Computed values

Calculations on MoRu2B5 (P-6m2) with r²SCAN yield a volume per atom of 9 Å³ per atom.

With r²SCAN, we obtain for LaSbO2Cl2 (Pm) a volume per atom of 19 Å³ per atom.

Calculations on CuScTe2 (Cc) with HSE yield a volume per atom of 27 Å³ per atom.

With r²SCAN+U+rVV10, we obtain for Cs2PbVBr6 (cesium lead vanadium bromide) (Fm-3m) a volume per atom of 35 Å³ per atom.

Calculations on Cu5ZnAl3 intermetallic (P-62m) with r²SCAN yield a volume per atom of 13 Å³ per atom.

With r²SCAN, we obtain for Zr2ReNi intermetallic (Fm-3m) a volume per atom of 17 Å³ per atom.

With GGA-PBE, we obtain for Li2YbIn intermetallic (Fm-3m) a volume per atom of 22 Å³ per atom.

With r²SCAN+rVV10, we obtain for beta-gallium(II) telluride a volume per atom of 30 Å³ per atom. In the lab, GaTe (C2/m) shows a volume of 29.94 Å³/atom (diffraction).